First-principles data

MoWGe2Si2 (Amm2) (periodic 1/1 multilayer) was studied in PBEsol, where its density of states N(E) averaged over approximately E_F ± 0.4 eV equals 0.178 states/eV per atom.
Al2AsP (P3m1) (periodic 3/3 multilayer) was studied in GFN1-xTB (tight binding), where its volume per atom equals 21.5 Å3/atom.
HZO (HfZrO4) (P-4m2) was studied in PBEsol, where its electron effective mass equals 0.80 m0.
Within SevenNet-l3i5 (machine-learned potential), Sc2TaNbRu4 (P4/mmm) (periodic 1/1 multilayer) is found to have a volume per atom of 16.2 Å3/atom.
Within PBEsol, HfVSiGe (Pmm2) is found to have a ρ_calc of 8.709 g/cm³, an average nearest-neighbor distance of 2.621 Å, an a of 3.299 Å, a length of lattice vector b of 4.003 Å, a lattice parameter c of 4.768 Å and an average nearest-neighbor distance around Hf (CN = 10) of 2.798 Å.
ScAlIn2N4 (P2/m) (periodic 1/1 multilayer) was studied in PBE, where its ΔE_f equals -0.48 eV per atom.
Sb2TaNbC4 (P3m1) (periodic 1/1 multilayer) was studied in vdW-DF2 (remark: doubtful: it includes the strain energy of another functional's geometry), where its ΔE_f equals 0.54 eV per atom.
A two-dimensional structure of iron(II) iodide (FeI2) was studied in r2SCAN, where its calculated VBM–CBM gap equals 0.00 eV.
W2S3Se (P3m1) was studied in PET-OMat-S+D3(BJ) (machine-learned potential), where its volume per atom equals 18.2 Å3/atom.
A two-dimensional structure of tin disulfide (SnS2) (bilayer, parallel stacking, S above subsurface S) was studied in LDA, where its ionisation energy equals 6.83 eV.
Li2Ag4SnGe (P4/mmm) (1 + 1 superlattice) was studied in LAK, where its density of states N(E) averaged over approximately E_F ± 0.4 eV equals 0.221 states/eV per atom.
Within PET-OMAD-S (machine-learned potential), C15 ZrIr2 is found to have a volume per atom of 16.5 Å3/atom. In the lab, ZrIr2 (Fd-3m) shows a volume of 16.61 Å³/atom (diffraction).
chalcopyrite silver indium selenide (I-42d) was studied in r2SCAN, where its a equals 6.151 Å, its lattice parameter c equals 11.87 Å, its ρ_calc equals 5.627 g/cm³, its average nearest-neighbor distance equals 2.621 Å and its average nearest-neighbor distance around In (CN = 4) equals 2.609 Å. Experiment gives it a = 6.102, c = 11.69 Å (chalcopyrite, 298 K) and a density of 5.81 g/cm³ (chalcopyrite, X-ray).
Within SevenNet-0 (machine-learned potential), RbLaHfZrO6 (Amm2) (2 + 2 superlattice) is found to have a ΔE_f of -3.23 eV per atom.
AgCu3Ni2AlSn (Pmm2) (periodic 2/2 multilayer) was studied in PBEsol, where its ΔE_f equals -0.11 eV per atom.
A sheet of PtSe2 was studied in PBE+D3(BJ), where its a equals 3.706 Å, its average nearest-neighbor distance equals 2.517 Å and its thickness between the outermost atoms equals 2.650 Å.